1. HfLi₂Cl₆, bromine-for-chlorine substitution in a sheet, 1 in every 24 substituted: rMS-RPBEl computed maximum gap around the Fermi energy 4.352 eV, computed energy gap between occupied and unoccupied states 4.352 eV
2. monoclinic Bi₂CaO₄ in C2/m, no. 12: GW (G0W0 from HSE06) computed maximum gap around the Fermi energy 3.174 eV, computed energy gap between occupied and unoccupied states 3.174 eV
3. monoclinic LiH₃NI in P2₁, no. 4, neutral vacant hydrogen site (site 3 of 3), supercell size: 24 atoms: HSE06+D3(BJ) (remark: doubtful) computed maximum gap around the Fermi energy 2.547 eV
4. hexagonal WNa₆P₄ in P6₃mc, no. 186, arsenic-for-phosphorus substitution (7-fold site), 1 in every 16 substituted: HISS computed maximum gap around the Fermi energy 2.057 eV, computed energy gap between occupied and unoccupied states 2.057 eV
5. rhombohedral HgNiF₆ in R3̄, no. 148: RS-DDH computed maximum gap around the Fermi energy 3.326 eV, computed energy gap between occupied and unoccupied states 3.326 eV
6. MgCd2SeTe2 in P3m1: SCAN+rVV10 computed maximum gap around the Fermi energy 0.841 eV, computed energy gap between occupied and unoccupied states 0.841 eV
7. monoclinic Zn₆MgS₃Te₄ in Cm, no. 8: HISS computed maximum gap around the Fermi energy 2.413 eV, computed energy gap between occupied and unoccupied states 2.413 eV
8. CuInCl4 in I-4: HSE06 hybrid DFT computed maximum gap around the Fermi energy 2.932 eV, computed energy gap between occupied and unoccupied states 2.932 eV
9. monoclinic VTi₂O₅ in C2/c, no. 15, neutral vacant oxygen site (next to 3 Ti and 1 V), supercell size: 32 atoms: CAM-B3LYP computed maximum gap around the Fermi energy 3.250 eV, computed energy gap between occupied and unoccupied states 3.250 eV, cell spin magnetic moment 12 μB, maximum spin magnetic moment on a single atom 2.230 μB
10. GaSe in P-6m2, Pt substituting for Se (site 2 of 2), 6.25% Pt: HSE06 hybrid DFT computed maximum gap around the Fermi energy 1.278 eV, computed energy gap between occupied and unoccupied states 1.278 eV; vs experiment: undoped GaSe (P-6m2): band gap 1.99 eV (micro-photoluminescence peak at room temperature)
11. Mg2YBiO6 in R3: HSE06 hybrid DFT computed maximum gap around the Fermi energy 3.575 eV, computed energy gap between occupied and unoccupied states 3.407 eV
12. post-perovskite MgGeO₃ in Cmcm, no. 63: B1WC computed maximum gap around the Fermi energy 4.447 eV, computed energy gap between occupied and unoccupied states 4.447 eV; vs experiment: MgGeO3 (Pbca): optical gap 5.68 eV (polycrystal, 295 K, diffuse reflectance)
13. tetragonal ordered CsSrP₀.₅As₀.₅ in P4mm, no. 99, neutral vacant cesium site (next to 1 P), supercell size: 24 atoms: HISS computed maximum gap around the Fermi energy 1.581 eV, computed energy gap between occupied and unoccupied states 0.109 eV, cell spin magnetic moment 1 μB, maximum spin magnetic moment on a single atom 0.594 μB
14. rhombohedral GaS in R3̄m, no. 166, calcium-for-gallium substitution, 1 in every 14 substituted: HSE06+D3(BJ) computed maximum gap around the Fermi energy 1.784 eV, computed energy gap between occupied and unoccupied states 0.000 eV; vs experiment: GaS (3-layer polytype, R-3m): band gap 2.55 eV (film, room-temperature photoluminescence)
15. trigonal Zn₂MgSe₂Te in P3m1, no. 156: DD-r2SCANH computed maximum gap around the Fermi energy 1.817 eV, computed energy gap between occupied and unoccupied states 1.817 eV
16. rhombohedral BiCa₂I in R3̄m, no. 166, neutral vacant bismuth site, supercell size: 28 atoms: HSE06 hybrid DFT computed maximum gap around the Fermi energy 1.232 eV, computed energy gap between occupied and unoccupied states 0.000 eV
17. MgCu2SiS4 in Pmn21, Ga substituting for Cu, 25% Ga: HSE06 hybrid DFT computed maximum gap around the Fermi energy 2.437 eV, computed energy gap between occupied and unoccupied states 2.437 eV; vs experiment: undoped MgCu2SiS4 (orthorhombic, Pmn21): band gap 3.2 eV
18. Ca4PdO6 in R-3c: GW (G0W0 from r2SCAN) computed maximum gap around the Fermi energy 3.857 eV, computed energy gap between occupied and unoccupied states 3.857 eV
19. orthorhombic ordered In₀.₅Al₀.₅BP₂ in Pmm2, no. 25, neutral aluminum antisite on the phosphorus site (site 2 of 3), supercell size: 32 atoms: r2SCAN meta-GGA computed maximum gap around the Fermi energy 0.431 eV, computed energy gap between occupied and unoccupied states 0.431 eV
20. monoclinic GaIn₂N₃ in Cc, no. 9, neutral oxygen interstitial defect, supercell size: 36 atoms: r2SCAN meta-GGA computed maximum gap around the Fermi energy 0.539 eV, computed energy gap between occupied and unoccupied states 0.539 eV
21. monoclinic MnCaCsCl₆ in C2, no. 5, neutral copper interstitial defect, supercell size: 27 atoms: HISS computed maximum gap around the Fermi energy 2.333 eV, computed energy gap between occupied and unoccupied states 1.321 eV, cell spin magnetic moment 15 μB, maximum spin magnetic moment on a single atom 4.547 μB
22. orthorhombic ordered CdS₀.₅Se₀.₅ in Pmm2, no. 25, neutral vacant cadmium site (site 6 of 6), supercell size: 32 atoms: HSE06 hybrid DFT computed maximum gap around the Fermi energy 1.632 eV, computed energy gap between occupied and unoccupied states 0.000 eV
23. cubic ZnCaRb₂F₆ in Fm3̄m, no. 225: MS1 computed maximum gap around the Fermi energy 6.184 eV, computed energy gap between occupied and unoccupied states 6.184 eV
24. wolframite-type TaGaO₄ in P2/c, no. 13, yttrium-for-tantalum substitution, 1 in every 4 substituted: DD-r2SCANH computed maximum gap around the Fermi energy 4.054 eV, computed energy gap between occupied and unoccupied states 1.065 eV, cell spin magnetic moment 2 μB, maximum spin magnetic moment on a single atom 0.667 μB; vs experiment: undoped TaGaO4 (P2/c): band gap 4.61 eV (powder, diffuse reflectance)